Calculated properties

CuMgBaAs2 in #119 | PET-OMAD-S (machine-learned potential) | B_0: 53 GPa
AlNi2 in #139 | r²SCAN | atomic volume: 11 Å^3/atom
RuNbTaN3 in #38 | PBEsol | minimum optical phonon frequency ω_min at the Γ point (imaginary modes negative): -99.15 1/cm
AlIr2ZrY in #119 | HSEsol | calculated band gap: 0.0 eV
Zn2ZrMg in #38 | BEEF-vdW | density of electronic states g(E) within roughly 0.2 eV on either side of the Fermi level: 0.627 states/eV per atom | avg. Fermi velocity v_F: 3.972 10⁵ m/s
Li4SrN2 in I41/amd | PET-OMAD-S (machine-learned potential) | atomic volume: 14 Å^3/atom
Al3WTi2 in #164 | mBEEF | density of electronic states g(E) within roughly 0.2 eV on either side of the Fermi level: 0.322 states/eV per atom
GaAlAs2 in P3m1, +0.5% biaxial strain in the (0001) plane | PBEsol+D3(BJ) | atomic volume: 23 Å^3/atom
Ca5SrP3At3 in #8, at p = 4.5 GPa | PBEsol (remark: without LO-TO splitting) | top zone-centre optical mode: 299 1/cm
RhMg2 in #140 | TPSS | calculated band gap: 0.0 eV
BaMgIn3 in I-4m2, +0.5% biaxial strain in the (001) plane | r²SCAN+D3(BJ)-ATM+SOC | density of electronic states g(E) within roughly 0.2 eV on either side of the Fermi level: 0.312 states/eV per atom | strain energy per atom: 0.402 meV/atom | mean in-plane normal stress in the tension-positive convention: 0.394 GPa
PbCaF6 in #225, at p = 4 GPa | r²SCAN | a-axis length: 8.452 Å | calculated density: 3.975 g/cc | avg. NN distance r_NN: 2.061 Å | minimum first-shell coordination distance d_min of F: 2.044 Å | longest center-to-vertex distance in the F coordination polyhedron: 2.182 Å | relative volume variation: -5.804 %; vs lab value: PbCaF6 (Fm-3m) at ambient pressure: a = 8.476 Å (diffraction)
AlZn2NO2 in #36 | r²SCAN | ε(0): 9
Nb2ZrSi2 in #127 | r²SCAN | calculated density: 6.637 g/cc | avg. NN distance r_NN: 2.580 Å | a-axis length: 6.904 Å | length of lattice vector c: 3.498 Å | Nb-site bond length averaged over the 6 nearest neighbours: 2.689 Å
Y2Ba2O5 in #12 | r²SCAN | Y-site bond length averaged over the 5 nearest neighbours: 2.300 Å
BiAg2KCl6 in #148 | r²SCAN | average electronic part of the relative permittivity: 3.070 | long-wavelength refractive index n_∞ averaged over polarisation directions: 1.752 | birefringence (n_e − n_o): -0.250
Ga2InAlS4Se2 in #1, +2.4% axial strain along [010] at fixed cross-section | PBEsol (remark: without LO-TO splitting) | top zone-centre optical mode: 421 1/cm
InB4Sb5 in Imm2 | r²SCAN | density of electronic states g(E) within roughly 0.2 eV on either side of the Fermi level: 0.071 states/eV per atom
GaAl6N3As4 in #160 | PBEsol | atomic volume: 17 Å^3/atom
Ge2SSe3 in #164 | rVV10 (remark: without LO-TO splitting) | top zone-centre optical mode: 287 1/cm
Ir2ZrHfAs2 in #115 | r²SCAN0 | atomic volume: 19 Å^3/atom
MnTa in #221 | r²SCAN | atomic volume: 14 Å^3/atom
Rb3K3OTe2 in Fmm2 | r²SCAN | average electronic part of the relative permittivity: 3.830 | long-wavelength refractive index n_∞ averaged over polarisation directions: 1.957
HgCd2MgTe4 in #6 | BEEF-vdW (remark: without LO-TO splitting) | top zone-centre optical mode: 234 1/cm